We ran r²SCAN on AgCu2PS4 [Pmn21] and found that its B0 is 77 GPa.
When a kesterite copper magnesium tin sulfide(1 1 0) slab is calculated with r2SCAN+rVV10, the γ_surf is 0.99 J/m².
When GaCdCuS3 [Cm, No. 8] is calculated with Boltzmann equation in r2SCAN, the fraction of the phonon thermal conductivity carried by interband tunneling at 300 K (r2SCAN BTE) is 1.54 %, the ratio of maximum to minimum directional lattice thermal conductivity at 300 K from the Boltzmann transport equation with the r2SCAN functional is 1.35, the smallest eigenvalue of the κL tensor at 300 K (r2SCAN-BTE) is 5.36 W/m·K, the average phonon broadening relative to mode frequency at 300 K from the BTE with the r2SCAN functional is 2.40 % and the isotropic average of the lattice thermal conductivity tensor at 300 K (Boltzmann transport, r2SCAN meta-GGA) is 6.22 W/m·K.
We ran Boltzmann equation in the hybrid HSE06 on half-Heusler BiNiEr [F-43m, No. 216] (temperature: 300) and found that its average lattice thermal conductivity at 300 K from the Boltzmann transport equation (HSE06) is 11.74 W/m·K, its lattice thermal conductivity along the least conductive direction at 300 K (BTE, HSE06) is 11.74 W/m·K, its κL anisotropy (max/min) at 300 K from the HSE06 phonon BTE is 1.00, its average phonon broadening relative to mode frequency at 300 K from the BTE with the HSE06 hybrid functional is 0.72 % and its relative coherence contribution to the lattice thermal conductivity at 300 K (BTE, HSE06) is 0.51 %.
We ran r²SCAN on Cs2Te3 [Cmc2_1, No. 36] and found that its Debye-averaged speed of sound is 1.31 km/s, its maximum speed of sound in any direction is 2.17 km/s, its minimum sound velocity over all directions is 1.08 km/s, its polycrystalline specific acoustic impedance ρv_L is 9.5 MRayl and its Cahill–Watson–Pohl κL,min at T = 300 K is 0.19 W/m·K.
When Bi2SnTe4 [R-3m] is calculated with r2SCAN+rVV10, the B0 is 32 GPa. Experiment gives it a bulk modulus of 35 GPa (synchrotron powder XRD in a diamond anvil cell).
We ran HSE06 on ordered Mg0.5Zn0.5S [Pna2_1, No. 33] (temperature: 300) and found that its κph at 300 K along the most thermally conductive direction, from the BTE at the HSE06 level is 13.48 W/m·K, its Tr(κL)/3 of the isotope-pure crystal at 300 K from the phonon Boltzmann equation with HSE06 is 13.34 W/m·K, its relative weight of the four-phonon channel in the scattering of phonons that carry heat, from HSE06-based Boltzmann transport at 300 K is 8.0 %, its κ-weighted median phonon MFP (HSE06, BTE, 300 K) is 169.1 nm, its lattice contribution to the a-axis thermal conductivity at 300 K (HSE06 + BTE) is 12.35 W/m·K and its lattice thermal conductivity along the b axis at 300 K from the Boltzmann transport equation with HSE06 is 12.86 W/m·K.
We ran r²SCAN on Y3GeN2 [P63/mmc] and found that its signed spin polarisation of the current (majority +, minority −) is 0.00 %, its smallest principal plasma frequency is 1.31 eV, its maximum plasma frequency over all directions is 4.07 eV, its ρ × λ is 29.7 10⁻¹⁶ Ω m², its ρ × λ (best axis) is 21.1 10⁻¹⁶ Ω m² and its resistivity × electron MFP, worst axis is 158.3 10⁻¹⁶ Ω m².
We ran r2SCAN+rVV10 on the (010) surface of Zr3RhO [Cmcm] and found that its γ_surf is 1.82 J/m².
We ran HSE06 on Ba3PbCl4F4 [P4mm] and found that its calculated electronic band gap is 6.17 eV.
When ordered Mg0.5Hg0.5Te [P-4m2, No. 115] is calculated with HSE06, the enthalpy of formation is -0.65 eV/atom.
We ran phonons alone in r2SCAN, at 300 K on In3Pt2 [P-3m1, No. 164] and found that its mean free path of conduction electrons at 300 K with the r2SCAN meta-GGA is 21.0 nm.
We ran r2SCAN+rVV10 on ZrCa2O4 [Pbam, No. 55] and found that its mass density is 4.26 g/cm^3, its decomposition energy (negative if stable) is -6 meV per atom and its cohesive energy Ec is 6.67 eV/atom.
When praseodymium pentaphosphide [P2_1/m, No. 11] is calculated with r²SCAN, the modulus of rigidity (G) is 37 GPa and the Young's modulus (Y) is 92 GPa.
We ran r²SCAN on Be2PN3 [Cmc2_1, No. 36] (remark: without LO-TO splitting) and found that its ω_max(Γ) is 1026 1/cm.
When Sc2O3 [R-3c] is calculated with Boltzmann equation in the hybrid HSE06, the relative coherence contribution to the lattice thermal conductivity at 300 K (BTE, HSE06) is 3.17 %, the κL anisotropy (max/min) at 300 K from the HSE06 phonon BTE is 1.01, the lattice thermal conductivity along the least conductive direction at 300 K (BTE, HSE06) is 15.49 W/m·K, the mode-averaged phonon linewidth normalized by frequency at 300 K with the HSE06 hybrid functional is 1.4 % and the average lattice thermal conductivity at 300 K from the Boltzmann transport equation (HSE06) is 15.55 W/m·K. When Sc2O3 (bixbyite, Ia-3) is measured, the thermal conductivity is 16.5 W/(m K) (303 K, undoped).
When HgCs2SiTe4 [I-42m, No. 121] is calculated with r2SCANh, the εs is 9.4.
We ran r2SCAN+rVV10 on KPd2In3 [P6/mmm] and found that its atomic volume is 24.5 Å³ per atom.
When a GaFe3Ta2(11-23) slab [P6_3/mmc, No. 194] is calculated with r²SCAN, the γ_surf is 2.80 J/m².
We ran r²SCAN on the (101) surface of Sr3SiO5 [I4/mcm] and found that its γ_surf is 1.04 J/m².
We ran Boltzmann equation in r2SCAN+U on Mn2OF3 [Imma, No. 74] (remark: without scattering by spins) and found that its r2SCAN+U anisotropy ratio (max/min) of the lattice thermal conductivity at 300 K is 1.61, its lowest directional κL at 300 K (r²SCAN+U) is 4.54 W/m·K and its directionally averaged κL at 300 K (BTE, r2SCAN+U) is 5.72 W/m·K.
We ran r²SCAN on Ni2Sc6Si [Immm, No. 71] and found that its width of the photon-energy interval showing hyperbolic behaviour is 0.00 eV, its chroma is 4, its perceptual lightness L* is 77, its a* (redness/greenness) is -1, its CIELAB b* is 3 and its lowest plasma energy Ep over electric-field directions is 1.40 eV.
When H6O2TiF6 [P321, No. 150] is calculated with r2SCAN+rVV10, the atomic volume is 9.1 Å³ per atom.
When Cu2Ga2Te3S [C2] is calculated with derived from AMSET without the carriers' screening of phonons (r2SCAN's bands fitted to HSE06's, with spin-orbit coupling), and from the phonons' Boltzmann equation (r2SCAN), the dimensionless figure of merit at 600 K, optimized over hole concentration, with the phonon thermal conductivity scaled from 300 K is 0.337.
When Bi2Pb2Te4S [P-3m1, No. 164] is calculated with HSE06+D3, the atomic volume is 30.8 Å³ per atom.
We ran r2SCAN+U on α-Sr2CuB2O6 and found that its maximum phonon frequency ω_max at the Gamma point (no NAC) is 1321 1/cm, its strength of the most intense infrared absorption line normalised to the summed strength of all lines is 30 %, its IIR of the most intense line is 2179 km/mol per formula unit and its summed intensity of all IR-active modes per unit volume is 53.13 km/mol per Å³.
We ran r2SCAN+rVV10 on SrLa4Te5 [I4/mmm] and found that its atomic volume is 34.2 Å³ per atom.
When HfTeS [P3m1] is calculated with LDA, the mass density is 7.70 g/cm^3, the decomposition energy (negative if stable) is 26 meV per atom and the D(EF) is 0.29 per eV per atom.
We ran r2SCAN+rVV10 on an orthorhombic barium dichloride(0 0 1) slab [Pnma, No. 62] and found that its γ_surf is 0.43 J/m².
When strontium metasilicate [P-1, No. 2] is calculated with a photodiode's simulation (drift-diffusion, with HSE06's gap and AMSET on r2SCAN's bands), the efficiency-bandwidth product is 0.00 GHz and the quantum efficiency at a wavelength of 193 nm is 0.00 %.
When a GaPtSr2(0 1 5) slab [Amm2, No. 38] is calculated with r²SCAN, the γ_surf is 0.60 J/m².
When Ti3Sr2O8 [C2/m, No. 12] is calculated with G0W0 with spin-orbit coupling, the calculated electronic band gap is 4.95 eV.